Computed values

Q: What does HSE06+D3 give for mercury cadmium telluride (HgCd4Te5) (R3m)?
A: The volume per atom is 33.5 A^3/atom.

Q: What does r²SCAN+rVV10 give for the Ba-Pd-Bi compound BaPd4Bi12 (Im-3)?
A: The ρ is 10.45 g/cm3, the energy above the lowest-energy combination of other phases is 6 meV/atom, the energy of cohesion is 3.27 eV/atom and the DOS at the Fermi level is 0.57 per eV per atom.

Task: estimate the r2SCAN result for monoclinic BaIrO3 (C2/m) (remark: the magnetic order is undecided).
Answer: maximum local magnetic moment 0.29 μ_B, saturation magnetic polarisation J_s 0.00 T, modulus of the electron spin polarization P(E_F) 0.00 % and ferromagnetic stabilization energy relative to the lowest competing magnetic order -1 meV per magnetic atom
When BaIrO3 (C2/m) is measured, the net moment is 0.006 μB/atom (a weak ferromagnet's, saturated only at 20 T, at 5 K).

Q: What does r²SCAN+rVV10 give for barium strontium titanium oxide (Ba2SrTi2O7) (I4/mmm)?
A: The bulk modulus B_0 is 139 GPa.

Task: estimate the r²SCAN+rVV10 result for TmCuS2 (Pnma).
Answer: ρ 6.25 g/cm3 and energy above the lowest-energy combination of other phases -16 meV/atom

Task: estimate the r²SCAN+rVV10, against HSE06's band edges result for a hydrogen interstitial defect (H_{i}) in CdIn4As4Se (R3m).
Answer: defect formation energy of interstitial hydrogen in the +1 charge state for E_F at the top of the valence band 0.99 eV

Q: What does HSEsol give for SmBi2O4Br (P4/mmm)?
A: The ρ is 8.62 g/cm3.

Q: What does r2SCAN give for the Mg-Au-Cd compound Mg3Au6Cd (P21/m)?
A: The shear modulus is 26 GPa and the modulus of elasticity in tension is 71 GPa.

Task: estimate the HSE06+MBD-FI (on r²SCAN+D4's structures, with its gain from restacking) result for PS (Pbcn) (scheme: MBD-FI, parts: layers).
Answer: HSE06+MBD-FI exfoliation energy 14.1 meV Å⁻²

Task: estimate the r²SCAN+rVV10 result for sodium magnesium chloride (Na6MgCl8) (Fm-3m).
Answer: formation energy -2.17 eV/atom

Q: What does r²SCAN+rVV10 give for Cd4Te3S (P-43m)?
A: The bulk modulus B_0 is 47 GPa.

Q: What does r²SCAN+rVV10 give for spinel CdSc2S4?
A: The bulk modulus B_0 is 79 GPa.

Task: estimate the r2SCAN result for Ho2Ge2O7 (Fd-3m).
Answer: ρ 8.09 g/cm3 and energy above the lowest-energy combination of other phases -51 meV/atom

Q: What does r2SCAN give for stannite Cu2CdGeTe4?
A: The volume per atom is 28.7 A^3/atom.

Task: estimate the G0W0 with spin-orbit coupling result for Ag2InBS4 (I-4).
Answer: computed band gap 2.19 eV

Task: estimate the r2SCAN result for a (331)-oriented surface of Zr-Cu-Zn compound ZrCu2Zn (Fm-3m).
Answer: WF 4.31 eV

Q: What does r2SCAN give for L12 Ag3Au (Pm-3m)?
A: The ρ is 12.48 g/cm3, the energy above the lowest-energy combination of other phases is -4 meV/atom, the energy of cohesion is 3.07 eV/atom and the DOS at the Fermi level is 0.25 per eV per atom.

Task: estimate the r2SCAN result for the dilute limit of Cd doping in hafnium zirconium nitride (Hf5ZrN6) (C2/m).
Answer: ΔH_sol(Cd on Zr site) 2.16 eV, enthalpy of solution of Cd substituting for Zr at the solubility limit 2.16 eV and misfit volume of substitutional cadmium on the zirconium sublattice 2.5 Å³

Q: What does PBE0 give for Ba4CaPdSi8B4O28 (Fmm2)?
A: The total magnetic moment per atom is 0.00 Bohr magnetons per atom.

Task: estimate the r2SCAN result for stannite-type Cu2ZnSiTe4.
Answer: ε_elec from r2SCAN 11.14

Task: estimate the r2SCAN result for a helium interstitial defect (He_{i}) in hafnium arsenide (HfAs2) (Pnma) (remark: in a cell of 24 atoms).
Answer: He–host binding energy for a single guest atom -2.54 eV and effective volume of one added helium atom 6.3 Å³

Q: What does r2SCAN give for hafnium osmium oxide (Hf7OsO16) (Fm-3m)?
A: The computed band gap is 2.07 eV.

Task: estimate the r2SCAN result for the Sr-Mg-Ag compound SrMg8Ag4 (I4/mmm).
Answer: bulk modulus B_0 50 GPa

Task: estimate the r2SCAN result for beta-LiAsSe2.
Answer: ε_elec from r2SCAN 11.15